Calculated properties

At the HSEsol level, Eu3S4 in I-43d shows a lattice parameter along the a axis of 8.460 angstrom. In the lab, it shows a = 8.527 Å (diffraction). According to revPBE+D3, Nd4InSbS9 in #96 has a lattice parameter along the a axis of 9.998 angstrom and a unit-cell edge length c of 27.740 angstrom. In experiments on Nd4InSbS9 (P43212), a = 10.072, c = 27.829 Å (293 K, diffraction). According to LAK, ZrIrSn in #190 has a lattice parameter along the a axis of 7.417 angstrom and a unit-cell edge length c of 7.503 angstrom. Measurements on it find a = 7.321, c = 7.322 Å (single crystal, single-crystal X-ray diffraction). At the optB88-vdW level, cubic Laves phase LuFe2 shows a lattice parameter along the a axis of 7.092 angstrom. Measurements on it find a = 7.217 Å (MgCu2 type). At the LDA level, LiBa4Ta3O12 in #186 shows a lattice parameter along the a axis of 5.706 angstrom and a unit-cell edge length c of 18.830 angstrom. When it is measured, a = 5.802, c = 19.085 Å (8H perovskite). At the revTPSS level, CoP3 skutterudite shows a lattice parameter along the a axis of 7.654 angstrom. As measured, CoP3 (Im-3) has a = 7.707 Å. According to vdW-DF2, Ba2B6O9(OH)4 in P21 has a lattice parameter along the a axis of 6.984 angstrom, a length of lattice vector b of 8.870 angstrom, a unit-cell edge length c of 8.651 angstrom and a beta of 100.65 deg. At the PBE0 level, Zr2SnC MAX phase in #194 shows a lattice parameter along the a axis of 3.349 angstrom and a unit-cell edge length c of 14.675 angstrom. In the lab, Zr2SnC (P63/mmc) shows a = 3.36, c = 14.6 Å.